DFT results

At the GGA-PBE level, orthorhombic As3Be3La2P (Amm2) shows an E_form of -0.61 eV per atom.
According to SevenNet-l3i5 (machine-learned potential), neutral S on the Se site (SSe) (next to 3 Be and 1 Cd) in trigonal BeCd3S2Se2 (P3m1) (32-atom supercell, elemental reference states) has a formation energy E_f of 0.09 eV.
According to LDA, orthorhombic Co2FeNi2W3 (Cmm2) has a DOS within ~0.4 eV of EF of 0.956 states/eV per atom, a spin polarisation of the electronic states near the Fermi level of 0.15 % and a maximum site-projected spin moment of 1.488 μ_B.
At the GGA-PBEsol level, ilmenite-type LiNbO3 (R-3) shows a lattice parameter along the a axis of 5.190 Å and a unit-cell parameter c of 14.15 Å. Experimentally, it has a = 5.212, c = 14.356 Å (diffraction).
According to GGA-PBE, Si substituting for P (SiP) in trigonal GaP (P3m1) (1 of 18 replaced) has a lattice parameter along the a axis of 3.887 Å, a unit-cell parameter c of 6.405 Å, an average distance from the dopant site to its 4 nearest neighbors of 2.387 Å and a relative variation of the volume per atom of 0.436 %.
According to PBE+D3, Pb substituting for In (PbIn) in β-InSe (P63/mmc) (1 of 16 replaced) (remark: doubtful: the moment doesn't fit the electron count, so bands are partly filled on this k-mesh) has a calculated highest occupied to lowest unoccupied eigenvalue gap of 0.000 eV.
At the r²SCAN level, monoclinic ordered Sn0.5Ge0.4Si0.1 (Cm) shows a DOS within ~0.4 eV of EF of 0.066 states/eV per atom.
According to LDA, the (11-20) facet of trigonal C2HfSi (P3m1) (5.0 Å thin film) has a conduction band minimum below the vacuum level of 3.50 eV.